Calculated properties

| formula | space group | experiment | method | volume [Å³ per atom] |
|---|---|---|---|---|
| HgIn2Se4 | I-4 | volume 28.00 Å³/atom (diffraction) | AM05 | 29 |
| zinc-blende GaP | F-43m | volume 20.24 Å³/atom (diffraction) | AM05 | 20 |
| SiS2-type BeBr2 | - | volume 26.77 Å³/atom (diffraction) | PBE | 36 |
| Na2Ga2GeS6 | Fdd2 | volume 23.31 Å³/atom (293 K, diffraction) | vdW-DF3-opt2 | 23 |
| B1 RbH | - | volume 27.35 Å³/atom (298 K, diffraction) | PBEsol | 26 |
| Pd-Zr-In compound Pd2ZrIn | Fm-3m | - | r2SCAN+rVV10 | 18 |
| Gd-Ni compound GdNi | Cmcm | volume 20.62 Å³/atom (diffraction) | r2SCAN+D4 | 20 |
| chalcocyanite (CuSO4) | - | volume 11.27 Å³/atom (100 K, diffraction) | vdW-DF3-opt2 | 11 |